Calculated properties

DFT (r2SCAN) predicts that Os (space group P63/mmc) (at 3 GPa) has an average volume per atom of 13.9 A^3/atom. As measured, Os (P63/mmc) at ambient pressure has a volume of 13.99 Å³/atom (diffraction). GFN1-xTB (tight binding) gives GeSi3 (space group P3m1) an average volume per atom of 22.5 A^3/atom. DFT (PBEsol) predicts that zinc-blende AlAs (space group F-43m) has an average volume per atom of 22.9 A^3/atom. Experimentally, it has a volume of 22.67 Å³/atom (diffraction). PBE+D4 predicts that tetragonal AlGa2PSb2 (space group I-4m2) has an average volume per atom of 25.9 A^3/atom. DFT (PBEsol) gives tetragonal ordered Ga0.25Al0.75N (space group I-42m) ((100) in-plane biaxial strain of -1.5%) an average volume per atom of 10.5 A^3/atom. DFT (PBE) predicts that tetragonal AsTa (space group I41md) has an average volume per atom of 17.6 A^3/atom. PET-OMat-S (machine-learned potential) gives trigonal MgSSeZn (space group P3m1) ((0001) in-plane biaxial strain of -0.5%) an average volume per atom of 23.3 A^3/atom. DFT (r2SCAN) predicts that cubic BN has an average volume per atom of 5.9 A^3/atom. As measured, it has a volume of 5.91 Å³/atom (diffraction). DFT (PBE) predicts that galena (PbS) (under 4.5 GPa pressure) has an average volume per atom of 25.1 A^3/atom. As measured, PbS (Fm-3m) at ambient pressure has a volume of 25.91 Å³/atom (150 K, diffraction). MACE-MPA-0 (machine-learned potential) predicts that L12 ScPd3 (space group Pm-3m) has an average volume per atom of 16.4 A^3/atom. As measured, ScPd3 (Pm-3m) has a volume of 15.79 Å³/atom (diffraction). DFT-LDA gives NaNO2 (space group Imm2) (+1% biaxial strain in the (010) plane) an average volume per atom of 12.2 A^3/atom. Measurements on unstrained NaNO2 (Imm2) find a volume of 13.83 Å³/atom (diffraction). DFT-LDA predicts that tetragonal LaC2 (space group I4/mmm) (-1.2% biaxial strain in the (001) plane) has an average volume per atom of 15.7 A^3/atom. Experimentally, unstrained LaC2 (I4/mmm) has a volume of 16.95 Å³/atom (diffraction). DFT (PBEsol) gives AlWCO (space group P3m1) an average volume per atom of 11.5 A^3/atom. DFT (PBE) predicts that rhombohedral In2Zn3 (space group R-3m) has an average volume per atom of 21.3 A^3/atom. DFT (PBEsol) gives NaCl-type BrLi an average volume per atom of 19.8 A^3/atom. Measurements on it find a volume of 20.81 Å³/atom (diffraction). DFT (PBEsol) gives antiperovskite Ca3GeN an average volume per atom of 21.5 A^3/atom. In the lab, it shows a volume of 21.53 Å³/atom (diffraction). DFT (r2SCAN) gives cubic Cl6Cs2Ge (space group Fm-3m) an average volume per atom of 30.6 A^3/atom. Experimentally, it has a volume of 29.56 Å³/atom (diffraction). PBE+D4 gives BeTe (space group F-43m) (+1.2% biaxial strain in the (110) plane) an average volume per atom of 22.3 A^3/atom. DFT-LDA gives rock-salt SrTe an average volume per atom of 34.7 A^3/atom. DFT (r2SCAN) gives trigonal Be2P2Pb (space group P-3m1) an average volume per atom of 17.1 A^3/atom. DFT-LDA predicts that tetragonal Al4Cu (space group I4/m) has an average volume per atom of 14.5 A^3/atom. PET-OMAD-S (machine-learned potential) predicts that NaYSe2 (space group R-3m) (-0.8% biaxial strain in the (0001) plane) has an average volume per atom of 24.7 A^3/atom. DFT (PBE) gives cubic CCdTi3 (space group Pm-3m) an average volume per atom of 15.2 A^3/atom. PET-OMAD-S (machine-learned potential) predicts that tetragonal Cu2IrTa (space group P4/mmm) has an average volume per atom of 13.7 A^3/atom.